DFT results

Formula & Symmetry & Case & Theory & Remark & Result & experiment \\
\hline
SnSb & P63/mmc & - & DFT (LDA) & doubtful: it includes the strain energy of another functional's geometry & energy per atom referenced to the P$\bar{6}$m2 structure -96.40 meV/atom & - \\
Zn$_{2}$CuIrY$_{4}$ & R$\bar{3}$m & - & DFT-PBEsol & without LO-TO splitting & highest Γ-point phonon frequency 174 cm^-1 & - \\
Al$_{2}$Ga$_{3}$P$_{5}$ & Cm & uniaxial [100] strain of -3%, laterally clamped & SevenNet-0 (machine-learned potential) & - & total energy per atom referenced to zero strain 7.466 meV/atom; uniaxial stress σ (positive in tension) -3.959 GPa & - \\
Hf$_{2}$SnBaO$_{6}$ & P4/mmm & - & DFT-r2SCAN & - & conduction-band effective mass 0.79 m_e & - \\
Re$_{3}$B & Cmcm & uniaxial [100] strain of -2.4%, laterally clamped & DFT-PBE & - & density of states N(E) averaged over approximately E$_{F}$ ± 0.2 eV 0.540 states/eV per atom; uniaxial stress σ (positive in tension) -15.86 GPa & - \\
PdSe$_{2}$ (palladium diselenide) & Pbca & - & DFT-PBEsol & - & density of states N(E) averaged over approximately E$_{F}$ ± 0.4 eV 0.574 states/eV per atom & - \\
NbTaSb$_{2}$ & Imm2 & - & DFT-PBE & - & mean atomic volume 21.4 Å3/atom & - \\
TiSiO$_{4}$ (titanium orthosilicate) & I4$_{1}$md & - & DFT-PBEsol & - & direction-averaged hole mass m$_{h}$ (harmonic mean) 1.532 m_e & - \\
orthorhombic tridymite (silicon(IV) oxide) & C222$_{1}$ & - & DFT-PBE & - & conduction-band effective mass 0.54 m_e & SiO2 (amorphous): electron mass = 0.5 m_e (film, tunnelling effective mass, thermally grown thin oxide, Fowler-Nordheim tunnelling) \\
IrCo & R-3m & - & DFT-PBE & not the ground state & magnetic moment 0.87 μ_B/atom & - \\
orthorhombic perovskite magnesium metagermanate & - & - & SevenNet-l3i5 (machine-learned potential) & - & E$_{form}$ -2.03 eV atom⁻¹ & MgGeO3 (phase not stated): formation enthalpy = -1208.3 kJ/mol (298 K) \\
Ga$_{5}$AlSe$_{6}$ & - & two-dimensional (2D) nanosheet, +1.5% in-plane biaxial strain & HSE06@PBE & - & calculated smallest direct gap 2.458 eV & - \\
ZrTe2I2 & - & sheet, on the lattice of ThTe2I2 & DFT-r2SCAN & - & ionization potential (IP) 5.55 eV & - \\
MnGa$_{2}$Se$_{4}$ (manganese selenogallate) & I$\bar{4}$2m & biaxially strained by -1.6% in the (001) plane & DFT (LDA) & - & calculated band-gap energy 0.43 eV & unstrained MnGa2Se4 (defective chalcopyrite, I-4): band gap = 2.67 eV (single crystal, 0 K, temperature-dependent optical absorption) \\
Mo$_{2}$S$_{3}$Se & P3m1 & strained +1.2% in shear between [11$\bar{2}$0] and [0001] & PBE+D3(BJ) & doubtful & conduction-band effective mass 0.57 m_e & - \\
zinc-blende gallium(III) antimonide & - & uniaxial [110] strain of +1.5%, laterally clamped & DFT-PBE & - & total energy per atom referenced to zero strain 1.572 meV/atom; uniaxial stress σ (positive in tension) 1.249 GPa & - \\
Zn$_{2}$Hg$_{2}$CdTe$_{5}$ & Imm2 & uniaxial [100] strain of +2.25%, laterally clamped & DFT-PBEsol & - & nearest-neighbor distance averaged over all atoms 2.743 Å; min. Zn–1NN distance 2.667 Å; longest Zn bond length in the first coordination shell 2.692 Å & - \\
AlIn$_{2}$P$_{2}$Sb & Imm2 & -1% uniaxial strain parallel to [001] & DFT-r2SCAN & - & longest Al bond length in the first coordination shell 2.631 Å; average strain perpendicular to the loading direction 0.343 % & - \\
ZnPr$_{2}$O$_{4}$ & I4/mmm & - & CHGNet 0.3.0 (machine-learned potential) & without LO-TO splitting & highest Γ-point phonon frequency 446 cm^-1 & - \\
Sr2MnSi3 & Pnnm & - & DFT-PBE & - & calculated E$_{CBM}$ − E$_{VBM}$ over the mesh k-points only (may exceed the true E$_{g}$, taken as 0 if below 0.1 eV) 0.00 eV & - \\
wurtzite beryllium telluride & P6$_{3}$mc & biaxially strained by -2.4% in the (0001) plane & GFN1-xTB (tight binding) & - & mean atomic volume 20.6 Å3/atom & - \\
face-centered cubic palladium & - & - & DFT-PBE & - & mean atomic volume 15.3 Å3/atom & volume = 14.75 Å³/atom (diffraction) \\
L12 FePt$_{3}$ & - & - & DFT-PBE & not the ground state & density of states N(E) averaged over approximately E$_{F}$ ± 0.2 eV 1.098 states/eV per atom; mean carrier speed at the Fermi energy 3.106 10⁵ m/s; spin polarization near the Fermi level -35.45 %; maximum local spin moment 3.205 μB & ordered moment = 3.3 μB (for Fe, in the phase with alternating ferromagnetic (110) sheets, on a bulk sample) \\
beta-gallium monosulfide & P6$_{3}$/mmc & biaxially strained by +4.5% in the (0001) plane, cell otherwise fixed & PET-OMAD-S+D3(BJ) (machine-learned potential) & - & total energy per atom referenced to zero strain 35.02 meV/atom; ⟨σ$_{∥}$⟩ (tension positive) 5.517 GPa & - \\
PtBi$_{2}$ (platinum dibismuthide) & P31m & - & DFT (LDA) & - & density of states N(E) averaged over approximately E$_{F}$ ± 0.4 eV 0.417 states/eV per atom & - \\
ZnMg$_{2}$STe$_{2}$ & P3m1 & - & DFT-PBE & doubtful & average high-frequency dielectric constant 6.283; mean long-wavelength refractive index 2.507 & - \\
Au$_{2}$LiKS$_{2}$ & Amm2 & biaxially strained by +0.8% in the (001) plane & PET-MAD-S 1.6+D3(BJ) (machine-learned potential) & - & minimum optical phonon frequency ω$_{min}$ at the Γ point (imaginary modes negative) -167.9 cm^-1 & - \\
ZnMgSiO$_{4}$ & C2/m & - & DFT-r2SCAN & - & mean atomic volume 10.5 Å3/atom & - \\
SnSrSe$_{2}$Te & R3m & - & rVV10 & - & mean atomic volume 31.0 Å3/atom & - \\
Ni$_{3}$Pt & Cmmm & strained +4.5% in shear between [010] and [100] & DFT-PBE & - & magnetic moment 0.57 μ_B/atom & unstrained Ni0.75Pt0.25 (alloy): saturation moment per atom = 0.44 μB \\
SnCd$_{3}$Te$_{4}$ & Pm$\bar{3}$m & - & DFT (LDA) & doubtful: it includes the strain energy of another functional's geometry & E$_{form}$ -0.26 eV atom⁻¹ & - \\
Pt$_{2}$SnS$_{2}$Te$_{3}$Se & - & two-dimensional (2D) nanosheet, uniaxially strained by +1.2% along a shortest lattice vector & DFT-PBEsol & - & total energy per atom referenced to zero strain 1.073 meV/atom; uniaxial membrane stress (negative in compression) 0.754 N/m & - \\